Relaxed structures from a DFT study of Mn on Si's site in ZrSiO4 (I41/amd)

They can include metastable forms and reference structures, such as a clean host or a free molecule. Learned potentials proposed many of the starting structures, and made any amorphous part.

A periodic cell (MnO168Si41Zr42, atomic moments summing to 2.8 μB), relaxed in r2SCAN:
252
Lattice="-13.2452 0 5.988 -6.6226 -13.2452 0 3.3113 3.3113 14.9701" pbc="T T T"
O -4.53 -8.271 0.316
Si -3.31 -4.967 0.747
O -6.624 -12.819 1.015
O -6.624 -10.358 1.013
O -9.908 -12.806 1.83
O -3.314 -6.187 1.82
O -3.307 -3.747 1.82
Mn -6.624 -11.588 2.245
Si -6.622 -4.96 2.245
Zr -3.307 -1.654 2.247
O -7.839 -8.303 2.661
O -5.407 -8.303 2.661
O -5.398 -1.65 2.673
O -1.216 -1.63 2.662
O -12.034 -11.59 3.322
O -7.841 -4.964 3.316
O -5.401 -4.962 3.315
O -7.854 -11.59 3.477
Si -6.623 -8.289 3.741
Zr -9.932 -4.969 3.742
Zr -3.311 -4.966 3.739
Si -6.619 -1.654 3.744
Zr -9.957 -11.59 3.773
O -9.941 -9.498 4.176
O -9.928 -7.061 4.167
O -3.318 -7.059 4.164
O -9.929 -2.878 4.165
O -3.305 -2.874 4.165
O -3.319 -0.437 4.174
O -13.248 -9.505 4.817
O -6.623 -9.489 4.837
O -13.245 -7.069 4.815
O -6.623 -7.056 4.801
O -6.621 -2.875 4.815
O -6.624 -0.436 4.818
O 0 -0.444 4.838
Zr -13.26 -11.593 5.246
Si -9.935 -8.276 5.245
Zr -13.245 -4.983 5.239
Zr -6.623 -4.967 5.235
Si -9.93 -1.658 5.236
Si -3.312 -1.658 5.243
Zr -6.624 -11.589 5.296
O -17.773 -11.59 5.641
O -15.342 -11.59 5.678
O -11.173 -11.589 5.678
O -8.735 -11.588 5.708
O -11.154 -4.97 5.663
O -8.715 -4.966 5.663
O -4.531 -4.963 5.659
O -2.092 -4.965 5.659
O -15.338 -8.287 6.313
O -11.156 -8.277 6.316
O -8.718 -8.277 6.318
O -4.529 -8.277 6.314
O -11.152 -1.664 6.304
O -4.533 -1.657 6.314
O -2.094 -1.656 6.317
O -8.715 -1.649 6.313
Si -16.575 -11.59 6.738
Zr -13.246 -8.285 6.739
Zr -6.624 -8.274 6.738
Si -9.935 -4.966 6.736
Si -3.311 -4.964 6.731
Zr -13.243 -1.679 6.71
Zr -6.623 -1.657 6.739
Si -9.958 -11.587 6.76
O -13.249 -10.373 7.167
O -6.625 -10.366 7.184
O -13.247 -6.195 7.161
O -6.626 -6.184 7.152
O -13.245 -3.757 7.161
O -6.628 -3.747 7.157
O -6.627 0.434 7.166
O -0.002 0.433 7.183
O -16.586 -10.373 7.817
O -9.958 -10.367 7.829
O -9.936 -6.184 7.81
O -3.31 -6.184 7.801
O -9.938 -3.745 7.807
O -3.313 -3.745 7.804
O -9.963 0.439 7.817
O -3.336 0.437 7.828
Si -13.244 -11.592 8.238
Zr -16.559 -8.279 8.232
Zr -9.935 -8.275 8.24
Zr -3.31 -8.277 8.229
Si -13.245 -4.976 8.233
Si -6.626 -4.967 8.228
Zr -9.936 -1.654 8.233
Zr -3.313 -1.652 8.237
Si 0 1.656 8.25
O -12.029 -1.63 8.65
O -14.468 -8.283 8.659
O -12.028 -8.278 8.66
O -7.844 -8.275 8.66
O -5.403 -8.275 8.658
O -7.846 -1.653 8.659
O -5.407 -1.656 8.658
O -1.221 -1.657 8.659
O -14.463 -11.59 9.309
O -12.027 -11.59 9.313
O -14.466 -4.973 9.303
O -12.026 -4.972 9.305
O -7.845 -4.966 9.301
O -5.406 -4.967 9.297
O -1.221 1.656 9.317
O 1.223 1.655 9.312
O -18.64 -11.59 9.464
Zr -9.934 -11.586 9.741
Si -13.248 -8.28 9.732
Si -6.623 -8.277 9.73
Zr -9.934 -4.966 9.729
Zr -3.311 -4.96 9.716
Si -6.626 -1.654 9.731
Si 0.001 -1.656 9.729
Si -13.245 -1.644 9.73
Zr -16.537 -11.59 9.759
O -3.311 -7.054 10.142
O -3.313 -2.868 10.15
O -16.551 -9.496 10.16
O -9.933 -9.494 10.164
O -9.934 -7.056 10.158
O -9.941 -2.874 10.153
O -9.928 -0.437 10.162
O -3.311 -0.432 10.16
O -13.245 -9.498 10.806
O -6.624 -9.498 10.802
O -13.247 -7.059 10.802
O -6.625 -7.056 10.8
O -13.245 -2.877 10.789
O -6.627 -2.874 10.802
O -6.623 -0.435 10.804
O 0.001 -0.438 10.803
Si -16.556 -8.274 11.229
Si -9.933 -8.273 11.233
Si -3.313 -8.275 11.208
Zr -13.244 -4.967 11.223
Zr -6.623 -4.966 11.22
Si -9.933 -1.659 11.232
Si -3.311 -1.653 11.228
Zr -6.612 1.656 11.231
Zr 0.003 1.655 11.23
O -8.715 -4.965 11.649
O -4.531 -4.941 11.631
O -2.09 -4.941 11.631
O 2.095 1.629 11.639
O -17.757 -11.592 11.695
O -15.32 -11.592 11.662
O -11.153 -4.967 11.651
O -4.525 1.66 11.658
O -2.088 1.659 11.658
O -15.335 -8.275 12.3
O -11.153 -8.275 12.304
O -8.715 -8.274 12.307
O -4.536 -8.276 12.276
O -11.151 -1.658 12.305
O -8.713 -1.659 12.302
O -4.53 -1.65 12.3
O -2.091 -1.652 12.3
Zr -13.243 -8.277 12.725
Zr -6.627 -8.277 12.723
Si -9.933 -4.968 12.723
Si -3.311 -4.942 12.7
Zr -13.245 -1.659 12.726
Zr -6.622 -1.657 12.725
Zr 0.001 -1.658 12.722
Si -9.91 1.653 12.744
Si -3.305 1.662 12.73
O -6.621 -10.372 13.147
O -13.242 -6.186 13.145
O -6.623 -6.184 13.143
O -13.243 -3.748 13.141
O -6.624 -3.747 13.145
O 0 0.434 13.149
O -13.235 -10.37 13.151
O -6.612 0.436 13.15
O -16.531 -10.371 13.81
O -9.93 -10.365 13.802
O -9.932 -6.187 13.797
O -3.311 -6.166 13.751
O -9.93 -3.751 13.797
O -3.31 -3.73 13.784
O -9.907 0.432 13.813
O -3.307 0.443 13.801
Zr -9.933 -8.275 14.227
Zr -3.314 -8.277 14.164
Si -13.242 -4.966 14.216
Si -6.625 -4.966 14.217
Zr -9.931 -1.661 14.225
Zr -3.309 -1.643 14.22
Si -6.613 1.655 14.222
Si 0 1.654 14.22
O -14.462 -8.276 14.644
O -12.024 -8.277 14.648
O -5.412 -8.278 14.624
O -12.023 -1.659 14.647
O -7.838 -1.662 14.647
O -5.399 -1.656 14.646
O -1.219 -1.653 14.645
O -7.844 -8.278 14.66
O -14.462 -4.965 15.285
O -12.024 -4.967 15.29
O -7.84 -4.975 15.295
O -5.403 -4.96 15.286
O 1.221 1.648 15.289
O -7.831 1.653 15.294
O -5.395 1.655 15.295
O -1.216 1.663 15.297
Si -13.245 -8.279 15.719
Si -6.611 -8.279 15.72
Zr -9.933 -4.97 15.718
Zr -3.311 -4.944 15.688
Si -6.618 -1.66 15.719
Zr -9.926 1.648 15.719
Zr -3.307 1.661 15.724
O -16.556 -9.5 16.136
O -9.937 -9.496 16.149
O -9.938 -7.059 16.147
O -9.93 -2.884 16.143
O -3.31 -2.867 16.142
O -9.931 -0.448 16.144
O -3.308 -0.428 16.144
O -13.243 -9.5 16.789
O -13.244 -7.058 16.789
O -6.597 -7.063 16.8
O -13.243 -2.875 16.79
O -6.616 -2.879 16.792
O -6.618 -0.441 16.791
Si -9.942 -8.277 17.22
Zr -13.244 -4.966 17.209
Zr -6.62 -4.97 17.216
Si -9.932 -1.666 17.216
Zr -6.617 1.653 17.212
O -11.151 -4.971 17.639
O -8.712 -4.975 17.642
O -8.709 1.629 17.626
O -4.526 1.656 17.641
O -15.335 -8.276 18.263
O -11.159 -8.279 18.294
O -11.151 -1.667 18.289
O -8.712 -1.669 18.288
Zr -13.247 -8.279 18.71
Si -9.933 -4.976 18.712
Si -9.929 1.63 18.695
O -13.245 -6.185 19.132
O -13.241 -3.747 19.134
O -6.621 2.872 19.132
O -9.931 2.855 19.744
O -9.93 0.416 19.776
Si -13.242 -4.967 20.205
O -12.024 -1.66 20.634

A periodic cell (MnO168Si41Zr42, charge +2, atomic moments summing to 1 μB), relaxed in r2SCAN with forces of up to 0.13 eV/Å left:
252
Lattice="-13.2452 0 5.988 -6.6226 -13.2452 0 3.3113 3.3113 14.9701" pbc="T T T"
O -4.542 -8.278 0.325
Si -3.31 -4.967 0.745
O -6.63 -12.839 1.189
O -6.625 -10.338 1.192
O -9.927 -12.802 1.832
O -3.318 -6.186 1.819
O -3.302 -3.747 1.82
Mn -6.625 -11.59 2.246
Zr -3.321 -1.666 2.248
Si -6.621 -4.922 2.256
O -7.838 -8.287 2.659
O -5.41 -8.285 2.66
O -5.402 -1.64 2.677
O -1.212 -1.647 2.662
O -12.073 -11.589 3.32
O -7.875 -11.59 3.303
O -7.841 -4.955 3.321
O -5.401 -4.953 3.32
Zr -10.066 -11.588 3.748
Si -6.624 -8.29 3.742
Zr -9.934 -4.965 3.745
Zr -3.31 -4.966 3.746
Si -6.625 -1.651 3.747
O -9.934 -9.509 4.165
O -9.931 -7.067 4.161
O -3.318 -7.066 4.159
O -9.934 -2.873 4.171
O -3.304 -2.866 4.162
O -3.309 -0.425 4.167
O -13.256 -9.517 4.813
O -6.623 -9.544 4.784
O -13.249 -7.082 4.813
O -6.624 -7.077 4.818
O -6.623 -2.872 4.818
O -6.63 -0.431 4.819
O 0.001 -0.393 4.788
Si -9.932 -8.283 5.238
Zr -13.245 -5.012 5.223
Zr -6.623 -4.964 5.24
Si -9.936 -1.654 5.241
Si -3.306 -1.651 5.24
Zr -13.287 -11.599 5.258
Zr -6.621 -11.591 5.349
O -8.726 -11.588 5.638
O -17.835 -11.591 5.695
O -15.374 -11.591 5.666
O -11.173 -11.591 5.666
O -11.158 -4.976 5.663
O -8.715 -4.972 5.662
O -4.531 -4.965 5.66
O -2.092 -4.962 5.659
O -15.346 -8.292 6.316
O -11.153 -8.287 6.307
O -8.706 -8.29 6.303
O -4.541 -8.29 6.3
O -11.161 -1.657 6.315
O -4.527 -1.652 6.309
O -8.72 -1.65 6.319
O -2.08 -1.644 6.305
Si -16.586 -11.592 6.741
Si -9.938 -11.59 6.731
Zr -13.244 -8.295 6.735
Zr -6.625 -8.26 6.746
Si -9.936 -4.974 6.734
Si -3.311 -4.963 6.733
Zr -13.242 -1.791 6.734
Zr -6.619 -1.664 6.737
O -13.245 -10.381 7.161
O -6.615 -10.38 7.174
O -13.248 -6.217 7.16
O -6.621 -6.185 7.159
O -13.244 -3.794 7.163
O -6.624 -3.75 7.159
O -6.622 0.43 7.162
O 0.008 0.445 7.175
O -16.577 -10.378 7.822
O -9.922 -10.37 7.799
O -9.932 -6.192 7.807
O -3.314 -6.185 7.802
O -9.942 -3.751 7.805
O -3.309 -3.744 7.807
O -9.951 0.439 7.822
O -3.299 0.435 7.798
Si -13.205 -11.598 8.23
Zr -16.547 -8.268 8.232
Zr -9.937 -8.279 8.231
Zr -3.311 -8.276 8.215
Si -13.245 -5.014 8.244
Si -6.622 -4.966 8.236
Zr -9.921 -1.671 8.235
Zr -3.309 -1.654 8.232
Si 0.012 1.655 8.266
O -12.031 -1.646 8.649
O -14.466 -8.295 8.66
O -12.027 -8.291 8.655
O -7.841 -8.28 8.653
O -5.405 -8.278 8.653
O -7.839 -1.652 8.661
O -5.401 -1.655 8.655
O -1.214 -1.654 8.656
O -18.62 -11.595 9.291
O -14.423 -11.593 9.308
O -11.998 -11.593 9.305
O -14.466 -4.983 9.307
O -12.025 -4.982 9.308
O -7.843 -4.966 9.305
O -5.403 -4.965 9.308
O -1.211 1.656 9.319
O 1.235 1.656 9.321
Zr -16.426 -11.592 9.738
Si -13.243 -8.287 9.732
Si -6.623 -8.278 9.729
Zr -9.931 -4.97 9.731
Zr -3.312 -4.958 9.728
Si -6.616 -1.653 9.733
Si 0.004 -1.655 9.734
Si -13.243 -1.646 9.733
Zr -3.294 1.657 9.728
O -3.317 -7.054 10.138
O -9.938 -2.869 10.15
O -3.303 -0.431 10.15
O -16.559 -9.509 10.152
O -9.929 -9.497 10.151
O -9.935 -7.059 10.152
O -3.31 -2.87 10.155
O -9.932 -0.428 10.155
O -13.24 -9.507 10.805
O -6.62 -9.496 10.805
O -13.245 -7.065 10.801
O -6.625 -7.06 10.804
O -13.243 -2.86 10.807
O -6.618 -2.872 10.806
O -6.616 -0.43 10.803
O 0.008 -0.435 10.806
Si -16.56 -8.283 11.222
Si -9.938 -8.277 11.224
Si -3.321 -8.278 11.189
Zr -13.243 -4.974 11.227
Zr -6.622 -4.962 11.227
Si -9.934 -1.654 11.228
Si -3.308 -1.648 11.224
Zr -6.578 1.654 11.247
Zr 0.013 1.654 11.243
O -17.76 -11.593 11.628
O -11.152 -4.964 11.65
O -8.712 -4.966 11.65
O -15.315 -11.593 11.652
O -4.532 -4.968 11.658
O -2.093 -4.969 11.658
O -4.508 1.665 11.654
O -2.074 1.668 11.656
O 2.101 1.658 11.664
O -15.341 -8.281 12.293
O -11.153 -8.278 12.301
O -8.717 -8.275 12.298
O -4.529 -8.279 12.284
O -8.714 -1.654 12.299
O -11.16 -1.645 12.293
O -4.526 -1.64 12.3
O -2.089 -1.643 12.3
Zr -13.246 -8.279 12.722
Zr -6.646 -8.276 12.713
Si -9.932 -4.963 12.721
Si -3.312 -4.957 12.727
Zr -13.242 -1.677 12.737
Zr -6.621 -1.657 12.725
Zr 0.002 -1.658 12.726
Si -9.923 1.653 12.72
Si -3.291 1.675 12.727
O -13.248 -6.186 13.144
O -13.247 -3.751 13.147
O -13.234 -10.371 13.151
O -6.604 -10.36 13.161
O -6.612 -6.194 13.155
O -6.619 -3.749 13.15
O -6.607 0.438 13.151
O 0.008 0.44 13.155
O -16.557 -10.372 13.786
O -9.921 -10.355 13.801
O -9.93 -6.182 13.796
O -3.314 -6.173 13.819
O -9.934 -3.744 13.794
O -3.31 -3.727 13.796
O -9.933 0.435 13.791
O -3.299 0.456 13.799
Zr -3.323 -8.278 14.112
Zr -9.94 -8.267 14.22
Si -13.248 -4.971 14.222
Si -6.619 -4.968 14.221
Zr -9.928 -1.658 14.22
Zr -3.309 -1.611 14.205
Si -6.614 1.656 14.226
Si 0.009 1.659 14.226
O -14.469 -8.28 14.639
O -12.028 -8.275 14.646
O -7.827 -8.275 14.643
O -12.024 -1.657 14.645
O -7.836 -1.653 14.644
O -1.221 -1.65 14.646
O -5.394 -1.65 14.647
O -5.363 -8.276 14.676
O -14.467 -4.968 15.295
O -12.028 -4.968 15.293
O -7.835 -4.97 15.298
O -5.394 -4.967 15.295
O -7.836 1.654 15.295
O -5.397 1.66 15.3
O -1.208 1.666 15.302
O 1.234 1.656 15.299
Si -13.252 -8.278 15.714
Si -6.616 -8.277 15.719
Zr -9.938 -4.962 15.713
Zr -3.312 -4.832 15.713
Si -6.617 -1.651 15.717
Zr -9.919 1.648 15.719
Zr -3.309 1.674 15.722
O -16.559 -9.503 16.126
O -9.946 -9.49 16.143
O -9.947 -7.052 16.141
O -9.931 -2.878 16.139
O -3.31 -2.829 16.145
O -9.93 -0.438 16.144
O -3.308 -0.407 16.144
O -13.255 -9.496 16.792
O -13.257 -7.061 16.792
O -6.617 -7.064 16.802
O -13.247 -2.875 16.794
O -6.612 -2.873 16.789
O -6.622 -0.435 16.795
Si -9.977 -8.271 17.205
Zr -13.249 -4.966 17.214
Zr -6.636 -4.954 17.214
Si -9.932 -1.661 17.213
Zr -6.617 1.654 17.218
O -11.16 -4.978 17.638
O -8.717 -4.983 17.641
O -8.708 1.658 17.648
O -4.532 1.666 17.645
O -15.357 -8.279 18.271
O -11.181 -8.278 18.291
O -11.15 -1.667 18.288
O -8.713 -1.67 18.287
Zr -13.252 -8.278 18.7
Si -9.942 -4.987 18.708
Si -9.926 1.646 18.72
O -13.264 -6.198 19.145
O -13.247 -3.751 19.139
O -6.638 2.885 19.147
O -9.928 0.414 19.787
O -9.93 2.861 19.81
Si -13.251 -4.971 20.209
O -12.021 -1.661 20.634

A periodic cell (MnO64Si15Zr16, charge +3), relaxed in HSE06:
96
Lattice="6.6226 -6.6226 5.988 6.6226 6.6226 5.988 -6.6226 -6.6226 5.988" pbc="T T T"
O -1.207 -1.644 2.649
O 1.207 -1.64 2.648
Si 0 -1.635 3.741
Zr 3.457 1.656 3.749
O 3.319 -2.875 4.163
O 3.314 -0.431 4.164
O 0.001 -2.84 4.826
O -0.001 -0.357 4.758
Zr 0.001 -4.968 5.241
Si 3.313 -1.655 5.24
O 2.103 1.655 5.623
O -4.611 -4.969 5.723
O -2.127 -4.967 5.653
O 2.128 -4.968 5.653
O 4.612 -4.966 5.723
O 4.546 1.656 5.665
O 4.536 -1.655 6.316
O 2.091 -1.648 6.316
Si -3.333 -4.968 6.738
Si 3.334 -4.967 6.738
Zr 0 -1.679 6.746
Zr 6.623 -1.512 6.731
Si 3.309 1.655 6.728
Zr 6.623 4.822 6.731
O 0 -6.181 7.143
O 0.001 -3.754 7.142
O 6.623 0.466 7.16
O 6.623 2.845 7.161
O 6.616 -6.211 7.265
O 6.629 -3.721 7.274
O -3.322 -6.175 7.831
O 3.325 -6.174 7.831
O -3.326 -3.761 7.831
O 3.324 -3.76 7.831
O 3.311 0.444 7.808
O 3.311 2.866 7.808
Zr -3.301 -8.289 8.233
Zr 3.302 -8.288 8.234
Si 0 -4.967 8.204
Mn 6.623 -4.969 8.234
Zr 3.301 -1.647 8.233
Si 6.623 1.656 8.264
O 5.416 -1.669 8.637
O 7.83 -1.667 8.637
O -1.211 -8.28 8.661
O 1.212 -8.28 8.661
O -1.211 -1.656 8.66
O 1.212 -1.656 8.66
O 5.378 -4.967 9.198
O 7.868 -4.98 9.198
O -1.189 -4.967 9.307
O 1.19 -4.968 9.307
O 5.41 1.655 9.325
O 7.836 1.654 9.325
Si 0 -8.282 9.74
Zr 3.167 -4.967 9.736
Si 0 -1.654 9.739
Si 6.623 -1.678 9.729
Zr 3.334 1.655 9.723
Zr 9.911 1.656 9.723
O 3.304 -9.498 10.151
O 3.31 -7.054 10.152
O 3.31 -2.88 10.152
O 9.935 -2.88 10.152
O 3.304 -0.436 10.151
O 9.943 -0.436 10.151
O 6.624 -2.958 10.743
O 0 -9.488 10.845
O 0 -7.044 10.803
O 0.001 -2.89 10.803
O 6.622 -0.473 10.815
O 0 -0.447 10.844
Zr 0 -11.591 11.071
Si 3.311 -8.278 11.228
Zr 0 -4.966 11.227
Si 3.311 -1.657 11.228
Si 9.935 -1.657 11.228
Zr 6.623 -4.968 11.385
O 4.521 -4.967 11.611
O 2.077 -4.967 11.652
O 2.087 -8.277 12.304
O 4.531 -8.272 12.305
O 2.087 -1.657 12.304
O 4.532 -1.664 12.304
O 8.714 -1.664 12.304
O 11.159 -1.658 12.304
Si 3.314 -4.967 12.716
Zr 6.623 -1.633 12.734
O 6.623 -6.181 13.154
O 6.623 -3.754 13.153
O 3.312 -6.178 13.796
O 3.312 -3.756 13.796
Zr 3.322 -8.269 14.222
Si 6.623 -4.967 14.222
O 5.41 -4.967 15.29
O 7.836 -4.967 15.29

A periodic cell (MnO64Si15Zr16, charge +1, net moment 2 μB), relaxed in HSE06 with forces of up to 0.22 eV/Å left:
96
Lattice="6.6226 -6.6226 5.988 6.6226 6.6226 5.988 -6.6226 -6.6226 5.988" pbc="T T T"
O -1.212 -1.65 2.659
O 1.213 -1.649 2.66
Si 0 -1.651 3.743
Zr 3.383 1.655 3.748
O 3.314 -2.87 4.163
O 3.317 -0.436 4.164
O 0.001 -2.866 4.82
O 0 -0.424 4.811
Zr -0.001 -4.967 5.239
Si 3.314 -1.654 5.241
O -4.545 -4.968 5.67
O -2.102 -4.967 5.66
O 2.103 -4.968 5.659
O 4.545 -4.967 5.668
O 2.104 1.655 5.653
O 4.539 1.655 5.665
O 2.096 -1.654 6.317
O 4.533 -1.651 6.316
Si -3.317 -4.968 6.737
Si 3.317 -4.967 6.736
Zr -0.001 -1.662 6.735
Zr 6.624 -1.585 6.729
Si 3.313 1.655 6.738
Zr 6.624 4.896 6.731
O 6.621 -6.203 7.13
O 6.624 -3.731 7.132
O 0.001 -6.183 7.152
O 0.001 -3.752 7.152
O 6.623 0.451 7.159
O 6.623 2.86 7.159
O -3.316 -6.18 7.82
O 3.318 -6.179 7.82
O -3.318 -3.756 7.821
O 3.317 -3.756 7.82
O 3.315 0.441 7.815
O 3.315 2.869 7.814
Zr -3.308 -8.282 8.231
Zr 3.309 -8.282 8.237
Si 0 -4.967 8.22
Mn 6.623 -4.968 8.234
Zr 3.308 -1.653 8.234
Si 6.623 1.656 8.249
O 5.412 -1.662 8.647
O 7.835 -1.661 8.648
O -1.214 -8.275 8.654
O 1.215 -8.275 8.653
O -1.214 -1.661 8.653
O 1.215 -1.66 8.653
O -1.204 -4.967 9.309
O 1.205 -4.967 9.308
O 5.387 -4.967 9.336
O 7.859 -4.971 9.337
O 5.407 1.655 9.315
O 7.839 1.654 9.316
Si 0.001 -8.277 9.73
Zr 3.241 -4.967 9.74
Si 0 -1.658 9.729
Si 6.623 -1.662 9.732
Zr 3.318 1.656 9.734
Zr 9.928 1.656 9.729
O 3.309 -9.495 10.152
O 3.307 -7.057 10.152
O 3.307 -2.876 10.151
O 9.939 -2.876 10.151
O 3.31 -0.441 10.151
O 9.937 -0.441 10.151
O 0 -9.487 10.815
O 0 -7.051 10.802
O 0 -2.883 10.803
O 6.624 -2.891 10.798
O 0 -0.448 10.814
O 6.623 -0.447 10.809
Zr 0.002 -11.59 11.164
Si 3.31 -8.277 11.227
Zr 0.002 -4.967 11.227
Si 3.31 -1.658 11.228
Si 9.936 -1.658 11.228
Zr 6.622 -4.969 11.293
O 4.52 -4.967 11.642
O 2.084 -4.967 11.654
O 2.09 -8.274 12.303
O 4.527 -8.277 12.304
O 2.09 -1.661 12.303
O 4.528 -1.658 12.303
O 8.72 -1.658 12.305
O 11.154 -1.661 12.304
Si 3.31 -4.967 12.727
Zr 6.621 -1.65 12.724
O 6.624 -6.182 13.147
O 6.624 -3.753 13.146
O 3.308 -6.182 13.802
O 3.308 -3.752 13.802
Zr 3.315 -8.275 14.219
Si 6.623 -4.967 14.221
O 5.41 -4.967 15.297
O 7.836 -4.967 15.297

A periodic cell (MnO64Si15Zr16, net moment 3 μB), relaxed in HSE06 with forces of up to 0.19 eV/Å left:
96
Lattice="6.6226 -6.6226 5.988 6.6226 6.6226 5.988 -6.6226 -6.6226 5.988" pbc="T T T"
O -1.211 -1.626 2.659
O 1.212 -1.626 2.66
Si 0 -1.647 3.741
Zr 3.326 1.655 3.77
O 3.308 -2.866 4.162
O 3.317 -0.437 4.168
O 0 -2.874 4.807
O 0 -0.451 4.84
Zr 0 -4.967 5.239
Si 3.313 -1.655 5.24
O -4.517 -4.968 5.64
O 4.517 -4.968 5.64
O -2.093 -4.968 5.673
O 2.094 -4.968 5.672
O 2.112 1.655 5.705
O 4.542 1.655 5.669
O 2.1 -1.66 6.318
O 4.532 -1.651 6.312
Si -3.32 -4.968 6.738
Si 3.321 -4.967 6.738
Zr 0 -1.663 6.73
Zr 6.624 -1.641 6.709
Zr 6.623 4.952 6.71
Si 3.333 1.655 6.758
O 6.623 -6.187 7.008
O 6.623 -3.747 7.008
O 0.001 -6.181 7.149
O 0.001 -3.754 7.149
O 6.623 0.44 7.164
O 6.623 2.871 7.164
O -3.341 -6.179 7.82
O 3.341 -6.179 7.82
O -3.341 -3.756 7.821
O 3.341 -3.756 7.82
O 3.339 0.436 7.828
O 3.339 2.874 7.828
Zr -3.314 -8.276 8.232
Zr 3.315 -8.276 8.235
Si 0 -4.967 8.227
Mn 6.623 -4.967 8.234
Zr 3.315 -1.659 8.234
Si 6.623 1.655 8.241
O -1.219 -8.252 8.64
O 1.219 -8.251 8.64
O -1.219 -1.684 8.64
O 1.22 -1.683 8.64
O 5.412 -1.686 8.647
O 7.834 -1.686 8.648
O -1.215 -4.967 9.304
O 1.216 -4.967 9.304
O 5.409 1.655 9.318
O 7.837 1.655 9.318
O 5.403 -4.968 9.459
O 7.843 -4.969 9.46
Si 0 -8.258 9.71
Si 0 -1.677 9.71
Si 6.623 -1.665 9.73
Zr 3.319 1.655 9.739
Zr 9.928 1.656 9.736
Zr 3.297 -4.967 9.759
O 3.316 -9.49 10.15
O 3.316 -0.445 10.15
O 9.931 -0.445 10.15
O 3.307 -7.059 10.156
O 3.307 -2.876 10.156
O 9.939 -2.876 10.156
O 0 -9.479 10.762
O 0 -7.049 10.798
O 0 -2.886 10.799
O 6.623 -2.862 10.827
O 0 -0.457 10.762
O 6.623 -0.438 10.795
Zr 0.001 -11.59 11.176
Si 3.31 -8.277 11.228
Zr 0.001 -4.967 11.228
Si 3.31 -1.657 11.228
Si 9.936 -1.658 11.228
Zr 6.623 -4.968 11.28
O 2.082 -4.967 11.658
O 4.512 -4.967 11.694
O 2.092 -8.274 12.299
O 4.523 -8.283 12.306
O 2.092 -1.661 12.299
O 4.523 -1.652 12.306
O 8.724 -1.652 12.306
O 11.154 -1.661 12.3
Si 3.291 -4.967 12.746
Zr 6.623 -1.649 12.718
O 6.623 -6.191 13.159
O 6.624 -3.744 13.159
O 3.284 -6.187 13.816
O 3.284 -3.748 13.816
Zr 3.308 -8.282 14.221
Si 6.623 -4.967 14.222
O 5.399 -4.967 15.285
O 7.847 -4.967 15.284

A periodic cell (MnO64Si15Zr16, charge -1, net moment 4 μB), relaxed in HSE06 with forces of up to 0.10 eV/Å left:
96
Lattice="6.6226 -6.6226 5.988 6.6226 6.6226 5.988 -6.6226 -6.6226 5.988" pbc="T T T"
O -1.198 -1.598 2.646
O 1.233 -1.645 2.684
Si 0.003 -1.646 3.739
Zr 3.281 1.636 3.787
O 3.321 -2.884 4.179
O 3.344 -0.456 4.159
O -0.008 -2.879 4.801
O -0.056 -0.464 4.85
Zr 0 -4.967 5.239
Si 3.309 -1.659 5.24
O 4.504 -5.024 5.63
O -4.503 -4.911 5.63
O -2.088 -4.96 5.679
O 2.089 -4.976 5.678
O 2.112 1.674 5.747
O 4.542 1.65 5.676
O 2.084 -1.647 6.301
O 4.512 -1.624 6.32
Si -3.321 -4.97 6.741
Si 3.322 -4.965 6.741
Zr -0.012 -1.663 6.724
Zr 6.605 -1.686 6.692
Zr 6.642 4.997 6.692
Si 3.344 1.664 6.773
O 6.82 -6.231 6.949
O 6.426 -3.704 6.949
O 0.003 -6.179 7.147
O -0.002 -3.756 7.148
O 6.618 0.436 7.165
O 6.628 2.875 7.165
O -3.323 -6.2 7.795
O 3.369 -6.166 7.833
O -3.369 -3.769 7.833
O 3.323 -3.735 7.795
O 3.339 0.445 7.843
O 3.361 2.887 7.837
Zr -3.31 -8.28 8.233
Zr 3.33 -8.261 8.235
Si 0 -4.967 8.234
Mn 6.623 -4.968 8.234
Zr 3.311 -1.655 8.234
Si 6.623 1.655 8.234
O -1.21 -8.251 8.624
O 1.232 -8.229 8.63
O -1.232 -1.706 8.63
O 1.211 -1.684 8.624
O 7.821 -1.714 8.635
O 5.391 -1.668 8.672
O -1.219 -4.973 9.303
O 1.22 -4.962 9.303
O 5.411 1.658 9.32
O 7.835 1.653 9.32
O 7.887 -5.164 9.519
O 5.359 -4.77 9.518
Si 0.009 -8.246 9.694
Si -0.008 -1.689 9.694
Si 6.621 -1.666 9.727
Zr 9.928 1.643 9.742
Zr 3.318 1.667 9.744
Zr 3.342 -4.949 9.777
O 3.33 -9.476 10.14
O 3.28 -2.857 10.147
O 9.916 -0.459 10.14
O 3.318 -7.052 10.163
O 9.928 -2.882 10.163
O 3.302 -0.428 10.167
O 0.019 -9.479 10.721
O -0.019 -0.456 10.721
O -0.004 -7.049 10.791
O 0.005 -2.886 10.791
O 6.679 -2.849 10.838
O 6.631 -0.434 10.789
Zr 0.001 -11.59 11.199
Si 3.307 -8.274 11.228
Zr 0.001 -4.968 11.228
Si 3.315 -1.653 11.228
Si 9.939 -1.661 11.228
Zr 6.623 -4.967 11.256
O 2.082 -4.963 11.665
O 4.512 -4.987 11.735
O 2.086 -8.285 12.292
O 4.509 -8.297 12.316
O 2.111 -1.688 12.308
O 4.539 -1.665 12.289
O 8.738 -1.638 12.316
O 11.16 -1.65 12.293
Zr 6.635 -1.65 12.713
Si 3.279 -4.976 12.762
O 6.62 -6.196 13.164
O 6.627 -3.739 13.164
O 3.262 -6.2 13.825
O 3.284 -3.757 13.831
Zr 3.293 -8.297 14.221
Si 6.623 -4.967 14.222
O 5.395 -4.971 15.28
O 7.851 -4.964 15.28
